Calculated properties

According to PBE+D3(BJ), WMo2ReS8 [P3m1] (+2.25% biaxial strain in the (0001) plane) has a lattice constant a of 3.218 Å, a lattice constant c of 23.80 Å, a density of 6.366 g/cm³, a mean distance to the nearest neighbour of 2.410 Å, a shortest distance from Mo to its first shell of neighbours of 2.415 Å and a longest distance from Mo to its first shell of neighbours of 2.416 Å.

At the PBE+D3(BJ) level, Al₂SeS [P6̄m2, hexagonal] (-2.25% biaxial strain in the (0001) plane) shows a lattice constant a of 3.555 Å, a lattice constant c of 16.20 Å, a density of 3.090 g/cm³, a mean distance to the nearest neighbour of 2.360 Å, a shortest distance from Al to its first shell of neighbours of 2.313 Å and a longest distance from Al to its first shell of neighbours of 2.574 Å.

At the DFT (PBEsol) level, antiferrodistortive TiSrO₃ (-1.5% biaxial strain in the (001) plane) shows a lattice constant a of 5.414 Å, a lattice constant c of 7.902 Å, a density of 5.263 g/cm³, a mean distance to the nearest neighbour of 2.070 Å, a shortest distance from O to its first shell of neighbours of 1.930 Å and a longest distance from O to its first shell of neighbours of 1.976 Å. Measurements on unstrained TiSrO3 (Pm-3m) find a density of 5.122 g/cm³ (293 K). Measurements on unstrained TiSrO3 (tetragonal, I4/mcm) find a = 5.51, c = 7.798 Å (below 105 K).

According to DFT (PBE), NbTiSr₂O₆ [P4/mmm, tetragonal] has a lattice constant a of 4.007 Å, a lattice constant c of 8.004 Å, a density of 5.324 g/cm³, a mean distance to the nearest neighbour of 2.147 Å, a shortest distance from Ti to its first shell of neighbours of 1.990 Å and a longest distance from Ti to its first shell of neighbours of 2.003 Å.

According to PBE+U, ReEuGdC₂ [Pnma, orthorhombic] has a lattice constant a of 6.720 Å, a lattice constant b of 5.295 Å and a lattice constant c of 10.38 Å.

According to PBE+D3(BJ), Ga₄TeSe₃ [P3m1, trigonal] (at 2 GPa) has a lattice constant a of 3.811 Å, a lattice constant c of 31.17 Å, a density of 5.450 g/cm³, a mean distance to the nearest neighbour of 2.470 Å, a shortest distance from Se to its first shell of neighbours of 2.481 Å and a longest distance from Se to its first shell of neighbours of 2.488 Å.

According to DFT (PBE), cubic BaFeO3 [Pm-3m] (no spin) has a lattice constant a of 3.917 Å, a density of 6.661 g/cm³ and a mean distance to the nearest neighbour of 2.121 Å. Experimentally, BaFeO3 (cubic perovskite, Pm-3m) has a = 3.97 Å (powder). Experimentally, BaFeO3 (perovskite type) has a density of 6.303 g/cm³ (X-ray cell volume).

At the DFT (PBEsol) level, FeNi [C2/m, monoclinic] shows a lattice constant a of 8.198 Å, a lattice constant b of 2.477 Å, a lattice constant c of 4.323 Å, a density of 8.802 g/cm³, a mean distance to the nearest neighbour of 2.425 Å and a β of the conventional cell of 100.1 °. In the lab, FeNi (tetrataenite, P4/mmm) shows a density of 8.28 g/cm³.

According to DFT (PBE), Hg5Se2Te3 [C2] (+1.5% biaxial strain in the (001) plane) has a lattice constant a of 14.74 Å, a lattice constant b of 6.611 Å, a lattice constant c of 10.35 Å, a density of 7.368 g/cm³, a mean distance to the nearest neighbour of 2.778 Å and a shortest distance from Hg to its first shell of neighbours of 2.729 Å.

At the DFT (PBEsol) level, In₄SeS₃ [Pm, monoclinic] shows a lattice constant a of 4.408 Å, a lattice constant b of 3.993 Å, a lattice constant c of 10.79 Å, a density of 5.547 g/cm³, a mean distance to the nearest neighbour of 2.542 Å and a β of the conventional cell of 90.33 °.

At the DFT (PBEsol) level, Pd₂Pt₂GeSi₃ [Pm, monoclinic] (-2.4% biaxial strain in the (001) plane) shows a lattice constant a of 5.466 Å, a lattice constant b of 3.492 Å, a lattice constant c of 6.182 Å, a density of 10.70 g/cm³, a mean distance to the nearest neighbour of 2.420 Å and a shortest distance from Ge to its first shell of neighbours of 2.465 Å.

At the DFT (PBE) level, PbAgLaSb [P4/nmm, tetragonal] shows a lattice constant a of 4.667 Å, a lattice constant c of 10.12 Å, a density of 8.672 g/cm³, a mean distance to the nearest neighbour of 3.143 Å, a shortest distance from Ag to its first shell of neighbours of 2.941 Å and a longest distance from Ag to its first shell of neighbours of 3.493 Å.

According to r2SCAN meta-GGA, Ti₃Hf₃C₄ [P3m1, trigonal] has a lattice constant a of 3.187 Å, a lattice constant c of 15.76 Å, a density of 8.714 g/cm³, a mean distance to the nearest neighbour of 2.163 Å, a shortest distance from Hf to its first shell of neighbours of 2.190 Å and a longest distance from Hf to its first shell of neighbours of 2.326 Å.

According to DFT (PBE), Co₃IrSi₄ [R3, rhombohedral] has a lattice constant a of 6.403 Å, a lattice constant c of 7.862 Å, a density of 8.590 g/cm³ and a mean distance to the nearest neighbour of 2.345 Å.

According to r2SCAN meta-GGA, eta-InCu₂ [P6₃/mmc, hexagonal] (at 2.5 GPa) has a lattice constant a of 4.390 Å, a lattice constant c of 5.257 Å, a density of 9.156 g/cm³, a mean distance to the nearest neighbour of 2.566 Å, a shortest distance from In to its first shell of neighbours of 2.535 Å and a longest distance from In to its first shell of neighbours of 2.855 Å. Measurements on InCu2 (NiAs type, P63/mmc) at ambient pressure find a = 4.27, c = 5.24 Å (composition may deviate from nominal).

At the DFT (PBE) level, Ga4PAs3 [P3m1] (at 3 GPa) shows a lattice constant a of 3.951 Å, a lattice constant c of 13.03 Å, a density of 5.039 g/cm³, a mean distance to the nearest neighbour of 2.413 Å, a shortest distance from Ga to its first shell of neighbours of 2.367 Å and a longest distance from Ga to its first shell of neighbours of 2.461 Å.

At the DFT-LDA level, Ta₂O₅ [Cmmm, orthorhombic] (started as Cmmm) shows a lattice constant a of 3.822 Å, a lattice constant b of 12.95 Å, a lattice constant c of 3.848 Å, a density of 7.706 g/cm³, a mean distance to the nearest neighbour of 1.927 Å and a shortest distance from Ta to another atom of 1.895 Å. As measured, Ta2O5 (α (tetragonal)) has a density of 8.37 g/cm³ (296 K).

According to r2SCAN meta-GGA, Al₂GaSrSi [P3̄m1, trigonal] (+2% uniaxial strain along [1-100]) has a lattice constant a of 4.220 Å, a lattice constant c of 15.41 Å, a density of 3.397 g/cm³, a mean distance to the nearest neighbour of 2.691 Å, a shortest distance from Al to its first shell of neighbours of 2.551 Å and a longest distance from Al to its first shell of neighbours of 2.988 Å.

At the DFT-LDA level, ZrFe₂SrO₆ [P4/mmm, tetragonal] shows a lattice constant a of 3.658 Å, a lattice constant c of 7.370 Å, a density of 6.508 g/cm³, a mean distance to the nearest neighbour of 1.975 Å, a shortest distance from O to its first shell of neighbours of 1.834 Å and a longest distance from O to its first shell of neighbours of 1.855 Å.

According to DFT (PBEsol), cuprite Cu₂O has a lattice constant a of 4.232 Å, a density of 6.269 g/cm³, a mean distance to the nearest neighbour of 1.833 Å, a shortest distance from Cu to its first shell of neighbours of 1.833 Å and a longest distance from Cu to its first shell of neighbours of 1.833 Å. Experiment gives it a = 4.27 Å and a density of 6.14 g/cm³ (cuprite, 298 K, specific gravity).

At the DFT (PBEsol) level, GaInN₂ [P4̄m2, tetragonal] shows a lattice constant a of 3.335 Å, a lattice constant c of 4.777 Å, a density of 6.645 g/cm³ and a mean distance to the nearest neighbour of 2.014 Å.

At the DFT (PBEsol) level, AlCuPtRh [F4̄3m, cubic] shows a lattice constant a of 6.041 Å, a density of 11.70 g/cm³, a mean distance to the nearest neighbour of 2.616 Å, a shortest distance from Pt to its first shell of neighbours of 2.616 Å and a longest distance from Pt to its first shell of neighbours of 2.616 Å.

At the DFT (PBE) level, PtMnTe₂ [P3̄m1, trigonal] (+1.5% uniaxial strain along [11-20]) shows a lattice constant a of 4.276 Å, a lattice constant c of 5.540 Å, a density of 9.452 g/cm³, a mean distance to the nearest neighbour of 2.789 Å, a shortest distance from Mn to its first shell of neighbours of 2.770 Å and a longest distance from Mn to its first shell of neighbours of 2.829 Å.

At the DFT (PBEsol) level, tetragonal PbCsI₃ shows a lattice constant a of 8.591 Å, a lattice constant c of 6.369 Å, a density of 5.093 g/cm³, a mean distance to the nearest neighbour of 3.302 Å, a shortest distance from Pb to its first shell of neighbours of 3.153 Å and a longest distance from Pb to its first shell of neighbours of 3.185 Å. In the lab, PbCsI3 (P4/mbm) shows a = 8.827, c = 6.299 Å (β, tetragonal perovskite, high-temperature phase).